Calculated properties

Formula	Space group	System	measured	Functional	Remark	Result
rhombohedral In3AsSe	R3m	-	-	r2SCAN	-	density 6.58 g cm⁻³; decomposition energy ΔE_d (compound minus competing phases) 90 meV/atom; E_coh 2.86 eV/atom; electronic DOS g(E_F) 0.35 per eV per atom
Ga8Te7Se5	P1	(100) surface	-	r²SCAN+rVV10	may be polar	surface energy per unit area 0.52 J/m²
Ti2TaNbO8	P1	-	-	r²SCAN+U	-	compression modulus 199 GPa
orthorhombic AlGa5Os2	Cmm2	-	-	HSE06	-	calculated VBM–CBM gap 1.06 eV
rhombohedral VTaC2	R-3m	-	-	r2SCAN	-	modulus of rigidity (G) 223 GPa; E 533 GPa
tetragonal BiCa6O6	I4/mmm	-	-	r²SCAN, from the optical spectrum	-	Drude plasma frequency 4.17 eV
cubic Ni6La6P16S	I-43m	-	-	r2SCAN	-	enthalpy of formation -1.09 eV/atom
monoclinic TiS3	P2_1/m	temperature: 600, bands: hse06, doping: 21	-	Boltzmann transport with scattering in proportion to the density of states (r²SCAN's bands fitted to HSE06's, with spin-orbit coupling)	-	thermopower at 600 K for electron doping of 10²¹ cm⁻³ in the DOS scattering model -22 μV/K; Seebeck coefficient at 600 K and a hole concentration of 10²¹ cm⁻³ with a scattering rate proportional to the density of states 28 μV/K
monoclinic PtOsZr2Sb2	P2_1/m	-	-	r²SCAN, with independent particles	-	optical constant k of the film at 365 nm 2.46; refractive index n of the film at 365 nm 3.11
cubic Ni7Sr8H24	Pm-3m	-	-	r2SCAN	-	width of the transparency window above the lowest plasmon 0.00 eV; width of the hyperbolic energy window 0.00 eV; CIE 1976 a,b chroma 20; L* value 43; a* 19; CIE 1976 colour parameter b* -5
tetragonal CoMg15O16	P4/mmm	-	-	r²SCAN+U	-	total magnetic moment per atom 0.00 μ_B/atom
orthorhombic WRuYO6	Pna2_1	-	-	r2SCAN	-	enthalpy of formation -2.43 eV/atom
Mg3ZnVO5	R3m	temperature: 300	-	Boltzmann equation in PET-OMat, on a structure that the potential relaxed and DFT didn't	-	Tr(κ_L)/3 at 300 K (BTE, ML interatomic potential) 7.13 W m-1 K-1; κ_L along the highest-κ_L direction (BTE, MLIP, 300 K) 8.78 W m-1 K-1; Boltzmann-transport lattice thermal conductivity κ_l along the poorest-conducting direction at 300 K from a machine-learned force field 3.82 W m-1 K-1; highest-to-lowest directional ratio of lattice thermal conductivity κ_l at 300 K obtained by solving the BTE with a machine learning potential (MLP) 2.30; average lattice thermal conductivity without isotope scattering at 300 K from the Boltzmann transport equation with a machine-learned interatomic potential 7.29 W m-1 K-1; MLIP-BTE average phonon linewidth normalized by frequency at 300 K 2.17 %
tetragonal WCu4O5	I-4	-	-	r²SCAN+U	-	total magnetic moment per atom 0.00 μ_B/atom
orthorhombic Ag2TeS	Cmc2_1	-	-	r²SCAN+rVV10	-	density 6.43 g cm⁻³; decomposition energy ΔE_d (compound minus competing phases) 70 meV/atom; E_coh 2.99 eV/atom; electronic DOS g(E_F) 0.11 per eV per atom
orthorhombic ZnLiGe	Pnma	non-spin-polarized	ZnLiGe (P-6m2): volume = 16.49 Å³/atom (diffraction)	r2SCAN	-	mean atomic volume 16.5 A^3/atom
tetragonal AlIn2Sb3	I-4m2	-	-	r²SCAN+rVV10	-	density 5.26 g cm⁻³; decomposition energy ΔE_d (compound minus competing phases) 8 meV/atom; E_coh 3.11 eV/atom
Ta5Au	P4/mmm	-	-	r2SCAN	-	mean atomic volume 17.9 A^3/atom
rhombohedral SnBi2S4	R-3m	-	-	r2SCAN	-	compression modulus 26 GPa
ZrTi	Pmmn	-	-	r2SCAN	-	density 5.61 g cm⁻³; E_coh 5.09 eV/atom; electronic DOS g(E_F) 0.84 per eV per atom
monoclinic YTb5N4	Cm	-	-	r2SCAN	4f moments left out	total magnetic moment per atom 0.00 μ_B/atom
MoTe2	P21/m	(001) surface	-	r²SCAN+rVV10	-	surface energy per unit area 0.18 J/m²
tetragonal Zn3SiAs2Se2	P-4m2	-	-	r²SCAN+rVV10	-	modulus of rigidity (G) 37 GPa; E 96 GPa
rhombohedral Sn2Pt3S2	R-3m	-	-	r2SCAN	-	mean atomic volume 20.4 A^3/atom